Relaxed structures from a DFT study of La on Ba's site in BaTiO3 (R3m)

They can include metastable forms and reference structures, such as a clean host or a free molecule. Learned potentials proposed many of the starting structures, and made any amorphous part.

A periodic cell (Ba11LaO36Ti12, charge +1), relaxed in r2SCAN with forces of up to 0.10 eV/Å left:
60
Lattice="-5.6797 6.5584 -4.6628 2.8399 8.198 4.6628 5.6797 6.5584 -4.6628" pbc="T T T"
O -2.85 9.804 -6.903
O 2.852 9.8 -6.908
O -1.376 12.319 -6.936
O 1.382 12.321 -6.949
O 0.003 14.718 -6.935
O 1.454 17.243 -6.903
Ti 0.005 13.105 -5.933
Ba -2.841 11.473 -4.659
Ba 2.847 11.469 -4.672
Ba 0.002 16.391 -4.666
O -2.931 6.548 -4.574
O 2.933 6.545 -4.567
O 4.322 8.947 -4.572
O -4.314 8.956 -4.573
O -1.401 9.026 -4.566
O 1.408 9.021 -4.573
O 0.008 11.448 -4.594
O -1.445 13.953 -4.565
O 1.457 13.955 -4.588
O 4.236 13.954 -4.579
O 2.845 16.392 -4.567
O 1.449 18.944 -4.57
Ti 0.009 9.835 -3.584
Ti 5.678 9.809 -3.58
Ti 2.841 14.734 -3.583
Ba -0.002 3.292 -2.34
O -1.399 5.767 -2.256
O 1.407 5.768 -2.253
Ba -2.839 8.2 -2.328
Ba 2.842 8.197 -2.323
O 4.228 10.658 -2.251
Ba 0.003 13.108 -2.345
O 2.842 13.092 -2.255
Ba 5.674 13.099 -2.342
Ba 2.838 18.025 -2.328
O 0.003 8.182 -2.237
O -1.441 10.702 -2.239
O 1.446 10.671 -2.246
O 1.37 15.579 -2.238
O 4.31 15.576 -2.232
O -2.839 13.168 -2.141
O -1.46 15.556 -2.148
Ti 0 6.564 -1.257
Ti 2.838 11.47 -1.26
Ti -2.837 11.456 -1.222
Ti -0.002 16.394 -1.232
Ti 5.679 16.392 -1.235
Ba 0.002 9.839 0.004
Ba 2.839 14.753 -0.005
O 0 4.862 0.074
O 1.44 7.389 0.112
O 2.838 9.822 0.114
O 1.373 12.334 0.072
O 4.308 12.327 0.076
O -1.448 12.386 0.095
Ti 2.839 8.192 1.088
Ti -0.013 13.128 1.081
Ti 5.688 13.127 1.086
O 1.461 8.996 2.514
La 2.833 8.178 4.534

A periodic cell (Ba25LaO78Ti26, charge +1), relaxed in r2SCAN:
130
Lattice="-2.8399 11.4772 -4.6628 -8.5196 -1.6396 -9.3255 -5.6797 6.5584 9.3255" pbc="T T T"
O -9.919 4.116 -11.556
O -9.983 9.044 -11.597
Ti -11.36 9.831 -10.583
Ba -8.523 8.197 -9.319
O -8.521 3.221 -9.231
O -9.962 5.745 -9.22
O -11.361 8.17 -9.236
O -12.8 10.668 -9.237
O -9.917 10.671 -9.236
O -7.124 10.669 -9.223
O -14.198 13.091 -9.224
Ti -8.52 1.615 -8.226
Ti -11.362 6.55 -8.238
Ti -8.522 11.468 -8.242
Ba -8.523 4.914 -6.989
Ba -11.36 9.836 -6.986
Ba -5.689 9.831 -6.989
O -8.52 -0.048 -6.932
O -9.964 2.458 -6.901
O -7.073 2.461 -6.9
O -11.361 4.888 -6.887
O -5.68 4.894 -6.892
O -12.805 7.393 -6.89
O -9.923 7.39 -6.891
O -7.13 7.387 -6.894
O -8.527 9.81 -6.895
O -12.748 12.309 -6.896
O -9.954 12.31 -6.895
Ti -11.356 3.27 -5.904
Ti -5.676 3.274 -5.908
Ti -8.527 8.19 -5.91
Ti -11.35 13.113 -5.913
Ba -8.517 1.635 -4.658
Ba -11.361 6.557 -4.651
Ba -5.681 6.56 -4.655
Ba -14.196 11.483 -4.657
Ba -8.517 11.471 -4.654
O -5.674 1.616 -4.553
O -9.909 4.11 -4.567
O -7.118 4.112 -4.567
O -4.23 4.119 -4.556
O -8.52 6.536 -4.556
O -12.756 9.04 -4.563
O -9.961 9.03 -4.553
O -7.049 9.046 -4.569
O -4.229 9.108 -4.553
O -11.356 11.46 -4.561
O -5.589 11.46 -4.553
O -15.65 14.028 -4.554
O -12.827 13.967 -4.568
O -9.914 13.951 -4.56
Ti -8.511 4.91 -3.58
Ti -2.836 4.921 -3.571
Ti -11.361 9.842 -3.579
Ti -5.672 9.84 -3.561
Ti -14.211 14.765 -3.567
Ba -11.353 3.273 -2.325
Ba -5.678 3.281 -2.325
Ba -14.198 8.207 -2.324
Ba -8.516 8.195 -2.327
Ba -2.84 8.195 -2.314
O -4.217 10.684 -2.271
Ba -11.359 13.117 -2.324
Ba -5.684 13.117 -2.311
O -4.21 0.824 -2.22
O -2.819 3.237 -2.223
O -8.514 3.253 -2.234
O -9.988 5.741 -2.223
O -4.281 5.747 -2.227
O -7.077 5.757 -2.23
O -11.382 8.158 -2.223
O -5.666 8.176 -2.237
O -12.804 10.68 -2.232
O -9.915 10.665 -2.227
O -7.115 10.678 -2.236
O -14.212 13.1 -2.24
O -8.524 13.091 -2.227
O -12.767 15.599 -2.24
O -12.818 5.719 -2.131
Ti -2.843 1.637 -1.218
Ti -11.356 6.559 -1.221
Ti -5.678 6.552 -1.243
Ti -14.203 11.478 -1.248
Ti -8.525 11.475 -1.24
Ba -8.519 4.917 0.005
Ba -2.838 4.918 0.011
Ba -11.364 9.835 0.008
Ba -5.68 9.837 0.008
Ba -8.521 14.753 0.01
O -1.362 2.39 0.108
O -4.27 2.465 0.106
O -11.45 4.906 0.107
O -5.68 4.888 0.102
O -12.838 7.308 0.109
O -9.928 7.385 0.105
O -7.128 7.392 0.1
O -4.239 7.388 0.105
O -8.521 9.807 0.098
O -12.764 12.306 0.098
O -9.967 12.308 0.108
O -7.08 12.312 0.109
O -11.367 14.725 0.094
Ti -5.683 3.279 1.094
Ti -8.517 8.199 1.095
Ti -11.372 13.11 1.084
Ti -5.672 13.113 1.08
Ba -11.356 6.56 2.35
Ba -5.679 6.555 2.341
Ba -8.521 11.474 2.339
O -7.128 4.114 2.436
O -4.24 4.115 2.439
O -8.516 6.532 2.437
O -9.958 9.031 2.437
O -7.073 9.032 2.437
O -5.682 11.461 2.431
O -9.912 13.979 2.44
O -7.127 13.978 2.441
O -8.522 16.445 2.533
Ti -8.526 4.915 3.422
Ti -5.678 9.845 3.419
Ti -8.519 14.747 3.446
Ba -8.519 8.196 4.673
O -7.075 5.75 4.789
O -4.283 5.751 4.789
O -5.682 8.174 4.788
O -7.126 10.683 4.764
O -8.521 13.113 4.765
Ti -5.678 6.554 5.765
O -7.062 7.356 7.194
La -5.684 6.549 9.232

A periodic cell (Ba11LaO36Ti12, charge +1), relaxed in HSE06:
60
Lattice="-5.6797 6.5584 -4.6628 2.8399 8.198 4.6628 5.6797 6.5584 -4.6628" pbc="T T T"
O -2.852 9.788 -6.884
O 2.853 9.783 -6.889
O -1.372 12.322 -6.91
O 1.373 12.324 -6.919
O 0.003 14.707 -6.912
O 1.466 17.254 -6.882
Ti 0.001 13.107 -5.97
Ba 2.846 11.472 -4.692
O -1.39 9.03 -4.551
O 1.395 9.027 -4.557
O 4.324 8.956 -4.55
O 0.006 11.429 -4.571
O 1.468 13.962 -4.569
O 4.226 13.96 -4.562
O 2.844 16.379 -4.553
O -2.926 6.538 -4.55
O 2.929 6.535 -4.547
O -4.318 8.965 -4.548
O 1.442 18.943 -4.542
Ti 0.006 9.832 -3.627
Ti 5.675 9.805 -3.621
Ti 2.843 14.737 -3.628
Ba 0.006 13.109 -2.365
Ba 5.677 13.099 -2.362
Ba -2.833 8.205 -2.346
Ba 2.838 8.199 -2.338
Ba 2.84 18.021 -2.345
O -1.389 5.774 -2.238
O 1.396 5.774 -2.234
O 0.003 8.167 -2.22
O -1.454 10.711 -2.218
O 1.456 10.677 -2.228
O 4.219 10.666 -2.232
O 2.842 13.08 -2.239
O 1.358 15.586 -2.218
O 4.324 15.581 -2.214
O -2.839 13.152 -2.125
O -1.446 15.566 -2.132
Ti -0.001 6.562 -1.3
Ti -2.836 11.458 -1.26
Ti 2.838 11.471 -1.304
Ti 0.001 16.394 -1.268
Ti 5.677 16.391 -1.271
Ba 2.839 4.917 -0.016
Ba 0.003 9.839 -0.019
Ba 5.679 9.836 -0.022
Ba 2.841 14.752 -0.026
O -0.001 4.841 0.093
O 1.453 7.396 0.13
O 4.222 7.403 0.121
O 2.838 9.808 0.127
O 1.357 12.345 0.091
O 4.325 12.339 0.094
O -1.437 12.384 0.12
Ti -0.014 13.129 1.044
Ti 5.692 13.127 1.047
Ti 2.838 8.196 1.053
Ba 2.838 11.493 2.298
O 1.449 9.004 2.531
La 2.836 8.18 4.514

A periodic cell (Ba11LaO36Ti12, net moment 1 μB), relaxed in HSE06:
60
Lattice="-5.6797 6.5584 -4.6628 2.8399 8.198 4.6628 5.6797 6.5584 -4.6628" pbc="T T T"
O 2.86 9.779 -6.872
O 1.384 12.321 -6.923
O -1.35 12.354 -6.922
O 0.014 14.723 -6.902
O 1.458 17.258 -6.879
Ti 0.016 13.125 -5.969
Ba 2.854 11.484 -4.679
O 2.956 6.571 -4.562
O -1.385 9.035 -4.575
O 1.391 9.027 -4.556
O 0.009 11.428 -4.57
O 1.467 13.946 -4.596
O 4.256 13.942 -4.582
O 2.859 16.389 -4.596
O 1.467 18.981 -4.579
O -2.878 6.496 -4.549
O 4.329 8.968 -4.545
O -1.445 13.956 -4.548
Ti 0.004 9.842 -3.618
Ti 5.674 9.812 -3.603
Ti 2.764 14.782 -3.58
Ba 5.652 13.102 -2.36
Ba 0.002 3.289 -2.338
O 2.867 3.364 -2.342
Ba -2.84 8.196 -2.332
Ba 2.826 8.184 -2.337
Ba 0 13.119 -2.347
O 1.5 15.533 -2.343
Ba 2.831 18.02 -2.35
O -1.393 5.766 -2.235
O 1.386 5.792 -2.24
O -0.015 8.175 -2.228
O 4.213 10.649 -2.214
O -1.457 10.708 -2.24
O 1.444 10.662 -2.224
O 2.842 13.048 -2.245
O -1.464 15.547 -2.151
O 4.34 15.576 -2.221
O -2.835 13.149 -2.139
Ti -0.043 6.585 -1.264
Ti -2.846 11.45 -1.254
Ti 2.824 11.464 -1.291
Ti -0.035 16.371 -1.175
Ti 5.67 16.367 -1.241
Ba 2.825 4.929 -0.033
Ba -0.009 9.822 -0.002
Ba 5.671 9.837 0.017
Ba 2.844 14.743 -0.024
O 1.358 2.451 0.123
O -0.006 4.857 0.102
O 1.463 7.396 0.133
O 2.846 9.807 0.137
O 1.376 12.31 0.101
O 4.315 12.346 0.076
O -1.427 12.37 0.114
Ti 2.852 8.198 1.071
Ti -0.014 13.117 1.057
Ti 5.662 13.051 1.118
O 1.455 8.998 2.525
La 2.72 8.132 4.52

A periodic cell (Ba11LaO36Ti12, charge +1), relaxed in DD-RSH-CAM:
60
Lattice="-5.6797 6.5584 -4.6628 2.8399 8.198 4.6628 5.6797 6.5584 -4.6628" pbc="T T T"
O -2.853 9.781 -6.881
O 2.854 9.776 -6.885
O -1.367 12.325 -6.91
O 1.369 12.327 -6.919
O 0.002 14.701 -6.912
O 1.471 17.257 -6.877
Ti 0.002 13.107 -5.974
Ba 2.846 11.473 -4.695
O -1.385 9.033 -4.55
O 1.391 9.03 -4.557
O 0.006 11.423 -4.571
O 1.474 13.965 -4.568
O 4.221 13.962 -4.562
O 2.844 16.373 -4.552
O -2.926 6.534 -4.548
O 2.93 6.531 -4.545
O -4.322 8.965 -4.545
O 4.328 8.957 -4.548
O 1.438 18.945 -4.539
Ti 0.007 9.832 -3.631
Ti 5.675 9.803 -3.623
Ti 2.843 14.738 -3.632
Ba 0.007 13.11 -2.369
Ba 5.677 13.098 -2.366
Ba -2.832 8.207 -2.348
Ba 2.837 8.2 -2.34
Ba 2.84 18.018 -2.346
O -1.385 5.777 -2.237
O 1.391 5.776 -2.233
O 0.003 8.161 -2.22
O -1.459 10.714 -2.214
O 1.46 10.68 -2.228
O 4.214 10.668 -2.231
O 2.842 13.074 -2.239
O 1.351 15.588 -2.214
O 4.331 15.583 -2.212
O -2.839 13.147 -2.122
O -1.443 15.567 -2.129
Ti -0.001 6.563 -1.304
Ti -2.836 11.46 -1.26
Ti 2.838 11.472 -1.308
Ti -0.001 16.393 -1.268
Ti 5.678 16.391 -1.271
Ba 2.838 4.917 -0.018
Ba 0.003 9.84 -0.022
Ba 5.679 9.836 -0.023
Ba 2.841 14.751 -0.031
O -0.001 4.832 0.095
O 1.458 7.399 0.131
O 4.216 7.406 0.123
O 2.837 9.802 0.128
O 1.35 12.349 0.093
O 4.332 12.343 0.096
O -1.434 12.387 0.122
Ti -0.016 13.131 1.042
Ti 5.694 13.129 1.046
Ti 2.837 8.197 1.051
Ba 2.838 11.494 2.294
O 1.445 9.005 2.534
La 2.836 8.18 4.509

A periodic cell (Ba11LaO36Ti12, net moment 1 μB), relaxed in DD-RSH-CAM with forces of up to 0.13 eV/Å left:
60
Lattice="-5.6797 6.5584 -4.6628 2.8399 8.198 4.6628 5.6797 6.5584 -4.6628" pbc="T T T"
O 2.858 9.772 -6.87
O 1.378 12.323 -6.922
O -1.343 12.358 -6.924
O 0.016 14.717 -6.9
O 1.461 17.26 -6.876
Ti 0.016 13.124 -5.972
Ba 2.85 11.483 -4.691
O 2.956 6.566 -4.561
O -1.381 9.037 -4.573
O 1.384 9.028 -4.553
O 0.007 11.422 -4.566
O 4.25 13.946 -4.58
O 1.47 13.95 -4.6
O 2.857 16.382 -4.595
O -2.884 6.485 -4.542
O 4.332 8.966 -4.542
O -1.447 13.962 -4.542
Ti 0.005 9.84 -3.621
Ti 5.671 9.809 -3.604
Ti 2.762 14.784 -3.588
Ba 0.007 13.118 -2.352
Ba 5.656 13.108 -2.365
Ba 2.83 18.021 -2.351
O 2.861 3.377 -2.341
Ba -2.837 8.197 -2.336
Ba 2.828 8.178 -2.339
O 1.509 15.527 -2.347
O -1.389 5.769 -2.232
O 1.376 5.796 -2.231
O -0.014 8.172 -2.224
O -1.461 10.712 -2.236
O 1.449 10.662 -2.226
O 4.208 10.651 -2.217
O 2.842 13.037 -2.245
O -1.469 15.545 -2.153
O 4.347 15.581 -2.219
O -2.832 13.142 -2.135
Ti -0.046 6.59 -1.265
Ti -2.845 11.452 -1.258
Ti 2.826 11.462 -1.296
Ti -0.031 16.372 -1.172
Ti 5.672 16.365 -1.24
Ba 2.825 4.936 -0.037
Ba -0.005 9.821 -0.004
Ba 5.67 9.844 0.013
Ba 2.851 14.739 -0.028
O 1.345 2.447 0.13
O -0.01 4.845 0.109
O 1.47 7.404 0.138
O 2.845 9.804 0.137
O 1.368 12.315 0.101
O -1.423 12.364 0.118
O 4.319 12.351 0.075
O 7.139 12.426 0.088
Ti 2.859 8.206 1.074
Ti -0.014 13.113 1.057
Ti 5.665 13.052 1.111
Ba 2.838 11.492 2.316
O 1.453 9.002 2.533
La 2.728 8.131 4.513
